Simulation summary

[r2SCAN] SnOs2Ti (Fm-3m, No. 225): density = 14.61 g/cc, mean nearest-neighbour (NN) spacing = 2.723 Å, a-axis lattice constant = 6.289 Å, avg. NN distance at the Os site (8 neighbors) = 2.723 Å
[r2SCAN] ordered GaAs0.4Sb0.6 (Imm2, No. 44): density = 5.457 g/cc, mean nearest-neighbour (NN) spacing = 2.522 Å, a-axis lattice constant = 4.209 Å, cell parameter along the b axis = 21.01 Å, c = 5.944 Å, avg. NN distance at the Ga site (4 neighbors) = 2.577 Å
[HSE06] Ba2MgO3 (Immm): density = 5.670 g/cc, mean nearest-neighbour (NN) spacing = 2.389 Å, a-axis lattice constant = 3.465 Å, c = 11.24 Å
[HSE06] AuNa2Cl (Fm-3m, No. 225): density = 4.907 g/cc, mean nearest-neighbour (NN) spacing = 3.128 Å, a-axis lattice constant = 7.223 Å, avg. NN distance at the Na site (8 neighbors) = 3.128 Å
[r2SCAN] ilmenite TiSnO3: density = 4.428 g/cc, mean nearest-neighbour (NN) spacing = 1.959 Å, a-axis lattice constant = 5.075 Å, c = 21.64 Å, avg. NN distance at the Sn site (6 neighbors) = 2.795 Å; vs observed: a = 5.075 Å (powder X-ray diffraction)
[r2SCAN] RbCdP (P63/mmc): density = 4.209 g/cc, mean nearest-neighbour (NN) spacing = 2.931 Å, a-axis lattice constant = 4.417 Å, c = 10.69 Å, avg. NN distance at the Rb site (12 neighbors) = 3.694 Å
[r2SCAN] GaPtCa (P63/mmc, No. 194): density = 7.973 g/cc, mean nearest-neighbour (NN) spacing = 2.720 Å, a-axis lattice constant = 4.318 Å, c = 7.866 Å, avg. NN distance at the Ca site (12 neighbors) = 3.175 Å
[HSE06] Sr2InSbO6 (C2/m): density = 6.325 g/cc, mean nearest-neighbour (NN) spacing = 2.098 Å, a-axis lattice constant = 9.888 Å, cell parameter along the b axis = 5.725 Å, c = 5.772 Å, ∠(a, c) of the conventional cell = 125.3 degrees; vs observed: Sr2InSbO6 (cubic, Fm-3m): density = 6.34 g/cm³
[r2SCAN] RuNb3 (Fm-3m, No. 225): density = 9.486 g/cc, mean nearest-neighbour (NN) spacing = 2.785 Å, a-axis lattice constant = 6.431 Å, d_min(Ru–any atom) = 2.785 Å
[r2SCAN] AgRh2Ti3 (P4/mmm, No. 123): density = 8.089 g/cc, mean nearest-neighbour (NN) spacing = 2.709 Å, a-axis lattice constant = 2.957 Å, c = 10.74 Å, first-shell ⟨d⟩ at the Ti site = 2.838 Å
[r2SCAN] NbTaAu5AgS8 (P-4m2, No. 115): density = 6.412 g/cc, mean nearest-neighbour (NN) spacing = 2.410 Å, a-axis lattice constant = 8.367 Å, c = 6.004 Å, Ag–neighbour distance averaged over the 4 closest atoms = 2.532 Å, Au–neighbour distance averaged over the 4 closest atoms = 2.506 Å
[r2SCAN] Al4V4Nb3Ta (Pmm2, No. 25): density = 6.880 g/cc, mean nearest-neighbour (NN) spacing = 2.649 Å, a-axis lattice constant = 4.932 Å, cell parameter along the b axis = 5.132 Å, c = 7.355 Å, Ta–neighbour distance averaged over the 16 closest atoms = 3.013 Å
[r2SCAN] AlNiSrGe2 (I4mm, No. 107): density = 5.533 g/cc, mean nearest-neighbour (NN) spacing = 2.574 Å, a-axis lattice constant = 4.380 Å, c = 9.965 Å, avg. NN distance at the Al site (5 neighbors) = 2.639 Å
[PBEsol] In2BNP2 (Cm): density = 5.218 g/cc, mean nearest-neighbour (NN) spacing = 1.922 Å, a-axis lattice constant = 11.80 Å, cell parameter along the b axis = 3.560 Å, c = 5.278 Å, ∠(a, c) of the conventional cell = 114.8 degrees
[r2SCAN] C15b SnCu4Mg, biaxial ε∥ = +1%, (001) plane: density = 7.635 g/cc, mean nearest-neighbour (NN) spacing = 2.605 Å, distance from magnesium to the closest atom in its first coordination shell = 2.886 Å, longest Mg–neighbour distance in the first coordination sphere = 3.039 Å, lattice strain perpendicular to the (001) planes = -0.792 %
[r2SCAN] IrLiAs2O6 (R3, No. 146): density = 6.029 g/cc, a-axis lattice constant = 5.080 Å